{"compound": "ScInS3", "space_group": "P21/m", "system": "sheet, 2 layers", "method": "HSEsol", "E_vac − E_VBM [eV]": 7.11}
{"compound": "B2 Ca1 Co2 N1", "space_group": "I4/mmm", "system": "(100) slab, 6.9 Å thick layer", "method": "rMS-RPBEl", "average DOS within approximately ±0.2 eV of the Fermi level [states/eV per atom]": 0.377, "maximum site-projected spin moment [μ_B]": 1.357}
{"compound": "Ag2In2S3Te", "space_group": "C2", "system": "P substituting for S (site 2 of 2), 1 in 12", "method": "r²SCAN", "ΔE_sub [eV]": 1.63}
{"compound": "Cu6MnO8", "space_group": "I4/mmm", "system": "Bi substituting for Cu, 1 in 12", "method": "GGA-PBEsol", "remark": "doubtful", "ΔE_sub [eV]": 0.00}
{"compound": "In1 O4 W1", "space_group": "I41/a", "method": "r²SCAN", "D_calc [g cm⁻³]": 8.256, "mean NN distance [Å]": 1.976, "lattice parameter a [Å]": 9.481, "lattice parameter c [Å]": 6.491, "mean interatomic distance between indium and its 6 nearest neighbouring atoms [Å]": 2.187}
{"compound": "B2 K2 S7", "space_group": "P-1", "system": "point defect Sr_K, 1-in-8 replacement", "method": "BLYP+D3(BJ)", "remark": "doubtful: it includes the strain energy of another functional's geometry", "ΔE_sub [eV]": -0.98}
{"compound": "Hf3 N4 Sr1", "space_group": "P63/mmc", "system": "neutral point defect Sr_i, supercell size: 48 atoms", "method": "GGA-PBEsol", "average DOS within approximately ±0.4 eV of the Fermi level [states/eV per atom]": 0.226}
{"compound": "As1 N2 S1 Zr4", "space_group": "P-6m2", "system": "neutral point defect S_i, 32-atom supercell, referenced to the pure elements", "method": "BEEF-vdW", "remark": "doubtful: it includes the strain energy of another functional's geometry", "energy of formation [eV]": 3.64}
{"compound": "Ba1 Ga1 Pt1 Sn2", "space_group": "I4mm", "system": "point defect Eu_Ba, 1-in-5 replacement", "method": "GGA-PBEsol", "average DOS within approximately ±0.4 eV of the Fermi level [states/eV per atom]": 0.580, "DOS spin polarization near EF [%]": 40.00, "net spin magnetization integrated over the cell [μ_B]": 6.814, "maximum site-projected spin moment [μ_B]": 6.831}
{"compound": "ordered Sc0.25In0.5Al0.25N", "space_group": "Pm", "method": "PET-MAD-S 1.6 (machine-learned potential)", "bulk modulus B [GPa]": 152}
{"compound": "scheelite-type PrAsO4", "method": "HSE", "maximum site-projected spin moment [μ_B]": 1.893}
{"compound": "Ag2 Be1 Ge1 S4", "space_group": "I-4", "system": "point defect Bi_Ge, 1-in-4 replacement", "method": "r2SCAN+D3(BJ)", "net spin magnetization integrated over the cell [μ_B]": 1, "maximum site-projected spin moment [μ_B]": 0.131}
{"compound": "La1 Si3 Sr1", "space_group": "Cmcm", "system": "(001) slab, 14.1 Å thick layer", "method": "r²SCAN", "mean NN distance [Å]": 2.698, "height difference between the highest and lowest nuclei in the film [Å]": 12.68, "minimum interatomic distance [Å]": 2.328}
{"compound": "Pd1 Sc1", "space_group": "Cmcm", "system": "(001) slab, 8.9 Å thick layer", "method": "GGA-PBEsol", "average DOS within approximately ±0.2 eV of the Fermi level [states/eV per atom]": 0.947}
{"compound": "Ge3 Se2 Te1 Y6", "space_group": "C2/m", "system": "neutral point defect V_Ge (site 1 of 2), supercell size: 36 atoms", "method": "HSE", "average DOS within approximately ±0.4 eV of the Fermi level [states/eV per atom]": 0.167}
{"compound": "Cu7In6", "space_group": "R-3m", "system": "(10-11) surface, 13.3 Å film", "method": "GGA-PBEsol", "surface energy [J m-2]": 0.80}
{"compound": "B2 Ir2 Tb1", "space_group": "Fddd", "method": "SCAN+rVV10", "theoretical VBM–CBM gap [eV]": 0.00}
{"compound": "Mg2 O5 Te1", "space_group": "C2/c", "system": "neutral point defect V_Te, 48-atom supercell, referenced to the pure elements", "method": "r2SCAN+D3(BJ)", "energy of formation [eV]": 13.32}
{"compound": "Ge1 Mn1 Sc1", "space_group": "P31m", "system": "neutral point defect V_Sc, 27-atom supercell, referenced to the pure elements", "method": "GGA-PBEsol", "energy of formation [eV]": 3.86}
{"compound": "Ge4 Si1 Sn1", "space_group": "P1", "system": "point defect In_Sn (next to 2 Ge and 2 Si), 1-in-4 replacement", "method": "r2SCAN+rVV10+SOC", "remark": "doubtful: it includes the strain energy of another functional's geometry", "ΔE_sub [eV]": 0.42}
{"compound": "PdNiTe", "space_group": "Pnma", "system": "(010) surface, 3.7 Å film", "method": "TM", "remark": "doubtful: it includes the strain energy of another functional's geometry", "surface energy [J m-2]": 1.02}
{"compound": "Ru5Co3Ge2Si6", "space_group": "P4mm", "method": "GGA-PBEsol", "lattice parameter a [Å]": 2.897, "lattice parameter c [Å]": 22.85}
{"compound": "Cs1 Cu1 F3", "space_group": "I4/mcm", "method": "GGA-PBEsol", "elastic stiffness c33 [GPa]": 131.8, "elastic stiffness c44 [GPa]": 22.67, "VRH Poisson's ratio": 0.276, "aggregate compressional wave velocity VP [km s⁻¹]": 3.274, "polycrystalline shear wave velocity [km s⁻¹]": 1.821, "θD^el [K]": 238.2}
{"compound": "ordered LiAl0.75Ga0.25Se2", "space_group": "I-4m2", "method": "r²SCAN", "heat of formation [eV atom⁻¹]": -1.19}
{"compound": "CmPd3", "space_group": "Pm-3m", "system": "(111) slab, 4.7 Å thick layer", "method": "LDA", "remark": "not the ground state", "workfunction [eV]": 4.28}
{"compound": "Ca2 Cu4 Ga3 Zn1", "space_group": "P-4m2", "system": "neutral point defect V_Cu (site 3 of 3), supercell size: 30 atoms", "method": "r²SCAN", "average DOS within approximately ±0.4 eV of the Fermi level [states/eV per atom]": 0.442}
{"compound": "ZnV2O6", "space_group": "Amm2", "observed": "ZnV2O6 (C2/m): band gap = 2.09 eV (powder, diffuse reflectance)", "method": "HSE", "theoretical largest gap near EF [eV]": 3.305, "theoretical gap between the highest occupied and lowest unoccupied levels [eV]": 3.305}
{"compound": "O3 W1", "space_group": "P4/nmm", "observed": "O3 W1 (P21/c): bulk modulus = 27 GPa", "method": "GGA-PBEsol", "bulk modulus B [GPa]": 184}
{"compound": "Pd1 Pt1 Sn4", "space_group": "P4/mmm", "system": "neutral point defect V_Sn, supercell size: 24 atoms", "method": "HSE", "average DOS within approximately ±0.4 eV of the Fermi level [states/eV per atom]": 0.336}
{"compound": "Br6 Hg3 Se2 Zr1", "space_group": "P21/c", "system": "(001) slab, 13.5 Å thick layer", "method": "MACE-MPA-0 (machine-learned potential)", "surface energy [J m-2]": 0.17}
{"compound": "Ca3Bi3As2PSe3", "space_group": "Cm", "method": "GLLB-SC", "effective mass of electrons [m_e]": 0.64}
{"compound": "Cd5HgS3Se3", "space_group": "Cm", "method": "GGA-PBEsol", "orientationally averaged effective hole mass (harmonic average) [m_e]": 0.128, "mixing energy relative to Hg2SSe and Cd2SSe in the R3m structure [meV/atom]": 4.652}